Computed values

Q: What does PET-OMat-S (machine-learned potential) give for Co3MnHf2 (space group R-3m, no. 166) (-1.5% biaxial strain parallel to (0001))?
A: The volume is 13.5 Å³ per atom.

Q: What does GGA-PBEsol give for Cu3TeSe3Br (space group R3m, no. 160)?
A: The formation energy is -0.15 eV per atom.

Q: What does TASK give for NiZrGeAs (space group P4/nmm) (remark: doubtful: the run may have ended in a false, metastable or unconverged electronic or spin state)?
A: The density of states within about 0.2 eV of the Fermi level is 0.598 states/eV per atom, the spin polarisation near the Fermi level is -48.64 % and the largest spin moment on one atom is 0.243 μB.

Q: What does HSE give for U3O8 (space group P-31m, no. 162) (remark: doubtful)?
A: The computed band gap is 0.00 eV.
In the lab, U3O8 (Amm2) shows a band gap of 1.89 eV (film, UV-vis spectroscopy).

Q: What does HSE give for ordered Mo0.5W0.5Pt2Si3 (space group Pm, no. 6) (-3% biaxial strain parallel to (001))?
A: The computed band gap is 0.00 eV.

Q: What does GGA-PBEsol give for Gd3Si2 (space group P4/mbm)?
A: The bulk modulus is 74 GPa.

Q: What does SCAN give for ZrTe (space group Fm-3m, no. 225)?
A: The volume is 25.0 Å³ per atom.
In experiments on ZrTe (P-6m2), the volume is 23.68 Å³/atom (diffraction).

Q: What does LDA give for GaAu3Ca2 (space group R-3m, no. 166)?
A: The volume is 19.5 Å³ per atom.

Q: What does GGA-PBEsol give for Rb5CuO2Te (space group P4/mmm) (on the lattice of Cs5CuO2Te)?
A: The bulk modulus is 11 GPa.

Q: What does r²SCAN give for Hf3CN2 (space group C2/m, no. 12)?
A: The volume is 11.8 Å³ per atom.

Task: estimate the GGA-PBEsol result for NbTiC (space group P3m1, no. 156) (25% unlike-species pairs, P3m1 ordering).
Answer: density of states within about 0.4 eV of the Fermi level 0.769 states/eV per atom and energy relative to the P-3m1 order with 12% unlike pairs 9.281 meV/atom

Q: What does HSE06+D3(BJ) give for NbTe2 (space group P-6m2) (-3% uniaxial strain along [1-100], other dimensions held)?
A: The computed band gap is 0.00 eV.
Experiment gives unstrained NbTe2 (C2/m) a band gap of 0 eV (a metal, no gap).

Q: What does HSE give for Cu2CeK2S4 (space group C2/m, no. 12)?
A: The computed band gap is 1.50 eV.

Task: estimate the r²SCAN result for BaGaSiF (space group P4/nmm).
Answer: density 4.863 g/cm³, mean distance to the nearest neighbour 2.601 Å, lattice constant a 4.216 Å, lattice constant c 9.764 Å and mean distance from the Ga site to its 4 nearest neighbours 2.574 Å

Q: What does GGA-PBEsol give for ordered La2GeS0.5Se0.5 (space group Imma, no. 74) (46% unlike-species pairs, Imma ordering)?
A: The energy relative to the P2/m order is -0.262 meV/atom.

Q: What does HSE06+D3(BJ) give for C5H7N11O6 (space group P-1, no. 2) (under an applied pressure of 0.5 GPa)?
A: The computed smallest direct gap is 3.057 eV.

Task: estimate the r²SCAN result for Ga2AuAgSe4 (space group I-4, no. 82) (uniaxial strain ε = +1.5% along [100]).
Answer: volume 24.7 Å³ per atom

Q: What does LDA give for ordered NbW0.5Mo0.5Se4 (space group Pmm2, no. 25)?
A: The density of states within about 0.4 eV of the Fermi level is 0.413 states/eV per atom.

Q: What does HSE06+D3 give for C7BrF4N (space group Pna21) (at 1 GPa)?
A: The longest distance from Br to its first shell of neighbours is 1.852 Å and the change in volume is -7.712 %.

Task: estimate the LAK result for PtCuAl6 (space group P-6m2).
Answer: density of states within about 0.2 eV of the Fermi level 0.363 states/eV per atom

Task: estimate the GGA-PBEsol result for ordered Hf0.5Ti0.5GeO4 (space group I-4, no. 82) (+1.6% biaxial strain parallel to (001)).
Answer: reflectance at 589 nm 20.17 %, refractive index at 589 nm 2.631, extinction coefficient at 589 nm 0.000 and refractive index at 193 nm 2.005

Task: estimate the SevenNet-0 (machine-learned potential) result for Ni3Co3Ir (space group R3m, no. 160).
Answer: lowest optical phonon at the zone centre (negative if imaginary) 47.50 cm⁻¹

Task: estimate the LDA result for InGe2Te3 (space group Immm, no. 71) (+3% biaxial strain parallel to (001)).
Answer: density of states within about 0.2 eV of the Fermi level 0.418 states/eV per atom

Q: What does HSE give for SrBiFeZrO6 (space group R3) (remark: not the ground state)?
A: The density is 6.745 g/cm³, the mean distance to the nearest neighbour is 2.087 Å, the lattice constant a is 5.685 Å, the lattice constant c is 14.24 Å and the mean distance from the Zr site to its 6 nearest neighbours is 2.103 Å.

Q: What does WC give for Rb2AgLaCl6 (space group Fm-3m)?
A: The volume is 31.5 Å³ per atom.

Q: What does r²SCAN give for MoHgBa2O6 (space group I4/m, no. 87)?
A: The volume is 15.0 Å³ per atom.

Task: estimate the MACE-MPA-0 (machine-learned potential) result for Al6TiCo (space group P-6m2, no. 187).
Answer: volume 15.5 Å³ per atom

Q: What does HSE give for Li2HgGeS3Se (space group Cm)?
A: The computed smallest direct gap is 2.512 eV.

Task: estimate the LDA result for Mn2FeCo (space group Imm2).
Answer: net magnetic moment 1.42 μB per atom

Q: What does rVV10 give for C12H18Cd2Cl4N6Te2 (space group P-1, no. 2) (remark: doubtful)?
A: The hole mass (harmonic mean over directions) is 1.454 m_e.

Q: What does HSE give for MnCa2SbO6 (space group C2/m, no. 12) (sheared by +1.2% between the [001] and [010] axes) (remark: not the ground state)?
A: The net magnetic moment is 0.40 μB per atom.

Q: What does rMS-RPBEl give for Mn2Ag2NiO6 (space group R3, no. 146)?
A: The largest spin moment on one atom is 2.772 μB.